Calculated properties

| formula | space group | system | method | volume [Å³ per atom] | experiment |
|---|---|---|---|---|---|
| RuO2 (ruthenium dioxide) | C2/m | (001) biaxial strain, ε = +0.5% | MACE-MPA-0 (machine-learned potential) | 11.7 | unstrained RuO2 (P42/mnm): volume 10.46 Å³/atom (diffraction) |
| Ru3IrGa4 | R-3m | - | PBEsol | 13.5 | - |